{"compound": "iridium niobium vanadium oxide (Ir2NbVO8)", "space_group": "Pmmm, orthorhombic", "method": "LDA", "atomic volume [Å³ per atom]": 10.4}
{"compound": "C3H3BrN2O3", "space_group": "P2_1/m, monoclinic", "system": "at 2 GPa", "method": "r2SCAN+rVV10", "atomic volume [Å³ per atom]": 10.3}
{"compound": "yttrium platinum germanide (YPt2Ge2)", "space_group": "P4/nmm, tetragonal", "system": "at 12 GPa", "method": "r2SCAN", "atomic volume [Å³ per atom]": 17.1}
{"compound": "intermetallic Nb3Ru4In", "space_group": "R-3m, rhombohedral", "system": "-1.5% biaxial strain parallel to (0001)", "method": "r2SCAN", "atomic volume [Å³ per atom]": 15.6}
{"compound": "sodium manganese arsenide (NaMnAs)", "space_group": "P4/nmm, tetragonal", "system": "at 4.5 GPa", "method": "r2SCAN", "remark": "doubtful: it relaxed to a cell whose proportions differ from the given one's by over 8%", "atomic volume [Å³ per atom]": 19.1}
{"compound": "B8 AlAs", "system": "-2% biaxial strain parallel to (0001)", "method": "PBEsol", "atomic volume [Å³ per atom]": 17.7, "lab value": "unstrained AlAs (F-43m): volume = 22.67 Å³/atom (diffraction)"}
{"compound": "Cu3NO3Se", "space_group": "R3c, rhombohedral", "method": "MACE-MPA-0 (machine-learned potential)", "atomic volume [Å³ per atom]": 13.1}
{"compound": "lithium zinc germanide (LiZnGe)", "space_group": "P6_3/mmc, hexagonal", "method": "PET-OMAD-S (machine-learned potential)", "atomic volume [Å³ per atom]": 15.5, "lab value": "LiZnGe (P-6m2): volume = 16.49 Å³/atom (diffraction)"}